DFT results

Compound & Space group & Case & Method & Result & experiment \\
\hline
CsCd$_2$BO$_3$BrCl & R3 & - & r²SCAN & theoretical minimum direct energy gap 3.778 eV & - \\
In4GaP5 & R3m & - & HISS & theoretical minimum direct energy gap 1.636 eV & Ga0.2In0.8P (alloy, F-43m): band gap 1.54 eV (single crystal, 300 K, direct, absorption) \\
orthorhombic barium disilicide & - & +0.8% biaxial strain in the (010) plane & GW (G0W0 from r²SCAN) & theoretical minimum direct energy gap 1.579 eV & BaSi2 (Pnma): smallest direct gap 1.39 eV (film, 500 nm, 295 K, direct absorption edge from photocurrent spectrum) \\
Tl$_3$NbO$_4$ & Imm2 & at 6 GPa & r²SCAN & theoretical minimum direct energy gap 2.753 eV & - \\
Cs$_2$InSb & Amm2 & - & PBE0-1/3 & theoretical minimum direct energy gap 1.572 eV & - \\
CdGaSbTe & R3m & +1.5% biaxial strain in the (0001) plane & B3PW91 & theoretical minimum direct energy gap 0.625 eV; strain energy E$_s$ 3.292 meV per atom; mean in-plane stress (negative in compression) 1.293 GPa & - \\
monoclinic hafnia & - & +3% uniaxial strain along [001] & evGW0@PBEsol & theoretical minimum direct energy gap 6.159 eV & unstrained HfO2 (monoclinic, P21/c): smallest direct gap 5.61 eV (powder, 300 K, diffuse reflectance) \\
mercuric selenide & R3m & on the lattice of CdSe & Hartree-Fock & theoretical minimum direct energy gap 5.703 eV & unstrained HgSe (F-43m): band gap 0.0 eV (zero-gap material) \\
LaGaSe$_2$ & P2$_1$ & +1% biaxial strain in the (001) plane & optB88-vdW & theoretical minimum direct energy gap 0.886 eV & - \\
Na$_2$HgSiS$_3$Se & Cm & - & r²SCAN & theoretical minimum direct energy gap 1.964 eV & - \\
beta-tungsten(VI) oxide & Pbcn & - & r²SCAN+rVV10+SOC & theoretical minimum direct energy gap 1.897 eV & WO3 (P21/c): smallest direct gap 3.5 eV (direct optical gap, photoelectrochemical) \\
HgAg$_2$SiS$_4$ & I$\bar{4}$2m & - & r²SCAN & theoretical minimum direct energy gap 0.949 eV & - \\